First-principles data

α-AlPO4, at 15 GPa | r2SCANh | theoretical smallest direct gap 8.123 eV
GeVCSn (R3m) | r2SCAN+rVV10 | density of states within about 0.2 eV of the Fermi level 0.493 states/eV per atom | mean Fermi velocity 6.001 10⁵ m/s
Cd2SeTe (R3m) | bond-order (force field) | energy relative to the Pmc21 structure 12.50 meV/atom
Fe2RhAl (P4/mmm) | PBEsol | density 8.199 g/cm³ | mean distance to the nearest neighbour 2.546 Å | lattice constant a 2.653 Å | lattice constant c 6.949 Å | mean distance from the Rh site to its 12 nearest neighbours 2.603 Å
Zn2STe (P3m1), P3m1 order with 38% unlike pairs | PBE | formation energy -0.57 eV per atom
Sr3AsBi (Pm-3m) | HSE06 | theoretical smallest direct gap 0.192 eV
InAlSb2 (P3m1) | PET-OMat-S (machine-learned potential) | formation energy -0.11 eV per atom
Cs2O6BrCl (Cm) | PBEsol | volume 19.5 Å³ per atom
K2PtC2 (P-3m1), +2% biaxial strain in the (0001) plane | GLLB-SC (remark: doubtful: the differences between the cells may be largely numerical noise or rounding) | hole mass (harmonic mean over directions) 0.570 m_e
Sn3SiO8 (R-3) | r2SCAN | hole mass (harmonic mean over directions) 2.201 m_e
CoCu3Al5 (P2/m), at 6 GPa | r2SCAN (remark: doubtful) | volume 14.7 Å³ per atom
YSc2N3 (P-3m1) | MACE-MPA-0+D3(BJ) (machine-learned potential) | elastic constant C44 156.2 GPa
B2 MgAu (Pm-3m) | PBE | density of states within about 0.2 eV of the Fermi level 0.273 states/eV per atom | mean Fermi velocity 13.04 10⁵ m/s | shear modulus (Hill average) 35.33 GPa | Young's modulus (Hill average) 92.74 GPa | elastic constant C11 107.8 GPa | elastic constant C12 69.78 GPa
Ta2WMoP4 (Pmm2) | PBEsol | volume 14.8 Å³ per atom
Mn4FeNi5 (P4/mmm) | PET-OMat-S (machine-learned potential) (remark: without LO-TO splitting) | highest zone-center phonon frequency 256 cm⁻¹
Cd2Zn3Se4Te (Imm2), +1.5% biaxial strain in the (001) plane | PBE | energy relative to the unstrained cell 1.909 meV/atom | mean in-plane stress, positive in tension 0.816 GPa
zinc blende CdSe (F-43m) | GW (G0W0 from PBE) | theoretical smallest direct gap 1.109 eV [measured: band gap = 1.7 eV (zincblende, 300 K)]
K2SnAs2 (Ibam) | HSE06@PBE | theoretical band gap 1.54 eV
ZnIn2O4 (Pnma), -1.2% uniaxial strain along [100] | MACE-MPA-0 (machine-learned potential) | volume 13.5 Å³ per atom
rock salt HgS | PBEsol (remark: doubtful) | volume 20.4 Å³ per atom [measured: HgS (F-43m): volume = 25.05 Å³/atom (diffraction)]
Sn7Si5 (P3m1) | PBEsol | density of states within about 0.4 eV of the Fermi level 0.132 states/eV per atom
YZn3PAs2 (P-6m2) | PET-OMAD-S (machine-learned potential) (remark: doubtful: the cell is unstable against strain in DFT) | elastic constant C11 78.77 GPa | elastic constant C12 56.00 GPa | elastic constant C13 12.68 GPa | elastic constant C33 166.7 GPa | elastic constant C44 -9.18 GPa
W2Se3Te (Imm2), -1% biaxial strain in the (010) plane | PBE+D3(BJ) | volume 20.7 Å³ per atom
HfTa3C4 (Pm-3m), at 2.5 GPa | PET-OMAD-S (machine-learned potential) (remark: without LO-TO splitting) | highest zone-center phonon frequency 667 cm⁻¹
Sb2GaAs3 (I-4m2), on the lattice of In2GaAs3 | LDA | theoretical band gap 0.00 eV
Ca2ZrTiO6 (Fm-3m) | PBE (remark: doubtful: it includes the strain energy of another functional's geometry) | energy relative to the P4/mmm structure -16.15 meV/atom
BaPbZrNbO6 (P4mm) | PBE | formation energy -2.63 eV per atom
IrNiGe2 (P21/m) | PET-OMat-S (machine-learned potential) | shear modulus (Hill average) 63.66 GPa | Young's modulus (Hill average) 166.7 GPa | Poisson's ratio (Hill average) 0.310 | longitudinal speed of sound in a polycrystal 4.595 km/s | transverse speed of sound in a polycrystal 2.413 km/s | elastic Debye temperature 325.5 K
KH2PO3Te (Cm), +1.2% uniaxial strain along [010] | r2SCAN | mean electron effective mass 0.67 electron masses
SrScGaO4 (I4mm) | MACE-MPA-0 (machine-learned potential) | formation energy -2.65 eV per atom
AgFeGeO4 (P6222) | PBE+U | theoretical gap between filled and empty bands at the mesh's k-points, which can be wider than the band gap (0 if under 0.1 eV) 1.72 eV
Mg2CdIn2SiO8 (Cm) | rSCAN | volume 11.9 Å³ per atom